Simulation summary

DFT-r2SCAN gives LaYSc$_{2}$O$_{6}$ (P-3m1, trigonal) (under biaxial strain of -0.5% in the (0001) plane) a strain normal to the (0001) plane of 0.514 %. rev-vdW-DF2+U predicts that TiCr3O6 (R3) (remark: doubtful) has a largest spin moment on one atom of 2.800 μB. DFT-r2SCAN gives CsKGe$_{2}$Br$_{6}$ (Pm, monoclinic) (uniaxial [100] strain of -1%) a volume of 36 Å³ per atom. DFT (LDA) predicts that SrZn2Sb2 (P-3m1) (at 8 GPa) (remark: doubtful) has a density of states within about 0.2 eV of the Fermi level of 0.048 states/eV per atom. SevenNet-0 (machine-learned potential) gives VRh3 (Pm-3m) (remark: without LO-TO splitting) a top optical phonon of 186 cm⁻¹. PBE+SOC predicts that wurtzite magnesium telluride (under an applied pressure of 1.5 GPa) has a volume of 33 Å³ per atom. In the lab, MgTe (P63mc) at ambient pressure shows a volume of 32.42 Å³/atom (diffraction). DFT-PBE gives NaLiMn$_{2}$S$_{4}$ (Pm, monoclinic) (under biaxial strain of -3% in the (001) plane) a density of states within about 0.2 eV of the Fermi level of 0.452 states/eV per atom, a spin polarisation near the Fermi level of 99.99 %, a largest spin moment on one atom of 3.711 μB, an energy relative to the unstrained cell of 6.572 meV/atom and a mean in-plane stress, positive in tension of -1.712 GPa. PBE+D3(BJ) gives Li2CuF4 (P21/c) a net moment of 0.1 μB per atom. PET-MAD-S 1.6 (machine-learned potential) predicts that NbW$_{3}$C$_{2}$N$_{2}$ (Pmm2, orthorhombic) (remark: without LO-TO splitting) has a top optical phonon of 647 cm⁻¹. PET-MAD-S 1.6 (machine-learned potential) predicts that Cs2NaLaF6 (Fm-3m) (remark: without LO-TO splitting) has a top optical phonon of 459 cm⁻¹. DFT-PBE predicts that scandium aluminate perovskite (Pnma, orthorhombic) (under biaxial strain of -1.2% in the (001) plane) has a lattice constant a of 5.200 Å, a lattice constant b of 7.211 Å, a lattice constant c of 5.015 Å, a density of 4.236 g/cm³, a mean distance to the nearest neighbour of 1.938 Å and a shortest distance from Al to its first shell of neighbours of 1.898 Å. In experiments on ScAlO3 (Pnma), a = 5.232, b = 7.205, c = 4.937 Å (283 K, diffraction, on the paper's own axes). In experiments on unstrained ScAlO3 (perovskite, Pnma), the density is 4.28 g/cm³. GW (G₀W₀@PBEsol) predicts that Li$_{2}$HfO$_{3}$ (lithium hafnate) (C2/m, monoclinic) (+3% biaxial (001) strain at constant perpendicular cell length) has a theoretical band gap of 6.2 eV. DFT-PBEsol predicts that a two-dimensional crystal of AlGa$_{5}$Se$_{6}$ (both in-plane lattice constants changed by -1.5%) (remark: doubtful) has an electron affinity of 3.7 eV. DFT-PBE predicts that Hg$_{2}$ZnS$_{2}$Se (P3m1, trigonal) (uniaxial [1-100] strain of -2%) has a volume of 26 Å³ per atom. HSE06+D3(BJ) predicts that Na3Cl2Br (P-6m2) (-3% biaxial strain in the (0001) plane) has a theoretical band gap of 5.2 eV. DFT-r2SCAN gives Al$_{2}$PAs (Cm, monoclinic) (remark: doubtful) a mean electron mass of 0.32 electron masses. rev-vdW-DF2 gives Sn$_{8}$C$_{7}$Ge (P3m1, trigonal) (under biaxial strain of +0.8% in the (0001) plane) (remark: doubtful) an energy relative to the unstrained cell of 1.581 meV/atom. PET-MAD-S 1.6 (machine-learned potential) gives Cu2TlSe2 (I4/mmm) (-2.4% biaxial strain in the (100) plane) an energy relative to the unstrained cell of 5.363 meV/atom and a mean in-plane stress, positive in tension of -1.730 GPa. LAK gives Ge$_{3}$Sn$_{3}$N$_{8}$ (R-3m, rhombohedral) a theoretical smallest direct gap of 1.235 eV. B3LYP gives SrHfO$_{3}$ (strontium hafnate) (R3m, rhombohedral) (under an applied pressure of 20 GPa) a theoretical band gap of 5.9 eV. In experiments on SrHfO3 (cubic perovskite, Pm-3m) at ambient pressure, the band gap is 6.1 eV. PBEsol+SOC gives SnSi3C4 (P-43m) (at 12 GPa) a theoretical band gap of 1.7 eV. PBEsol+D3(BJ) predicts that wurtzite zinc oxide (P6$_{3}$mc, hexagonal) (under +3% shear between [11-20] and [0001]) has a theoretical band gap of 0.6 eV. As measured, unstrained ZnO (adamantine, P63mc) has a band gap of 3.3 eV (300 K). PET-MAD-S 1.6 (machine-learned potential) predicts that a sheet of TlGaS2 has a lowest optical phonon at the zone centre (negative if imaginary) of 47.00 cm⁻¹. PET-OMat-S (machine-learned potential) predicts that CoPt$_{3}$GeSi$_{3}$ (Pm, monoclinic) has a shear modulus (Hill average) of 67.85 GPa, a Young's modulus (Hill average) of 179.8 GPa, a Poisson's ratio (Hill average) of 0.325, a longitudinal speed of sound in a polycrystal of 4.821 km/s, a transverse speed of sound in a polycrystal of 2.454 km/s and an elastic Debye temperature of 333.8 K.